r2SCAN meta-GGA gives Ta3CrAl2C2 [P3m1, No. 156] an a of 3.036 Å, a c of 13.52 Å, a ρ of 10.35 g/cm³, a mean NN distance of 2.270 Å, a smallest first-neighbour distance of chromium of 1.991 Å and a maximum distance from Cr to its first-shell neighbors of 1.991 Å.
r2SCAN meta-GGA gives Sr4TiCoO8 [Cmmm, No. 65] (pressurized to 8 GPa) (remark: doubtful: the run may have ended in a false, metastable or unconverged electronic or spin state) an a of 5.291 Å, a b-axis lattice constant of 12.39 Å, a c of 5.289 Å, a smallest first-neighbour distance of cobalt of 1.830 Å and a maximum distance from Co to its first-shell neighbors of 1.938 Å.
DFT (PBEsol) gives Pt7Ni [Fm-3m] an a of 7.753 Å, a ρ of 20.30 g/cm³, a mean NN distance of 2.741 Å, a smallest first-neighbour distance of platinum of 2.741 Å and a maximum distance from Pt to its first-shell neighbors of 2.741 Å.
r2SCAN+D3(BJ) gives C6H8O4 [P-1, No. 2] an a of 3.736 Å, a b-axis lattice constant of 5.526 Å, a c of 8.257 Å, a ρ of 1.520 g/cm³ and a mean NN distance of 1.142 Å. Measurements on it find a = 3.873, b = 5.655, c = 8.378 Å (single crystal, 112 K, single-crystal X-ray diffraction, on the paper's own axes).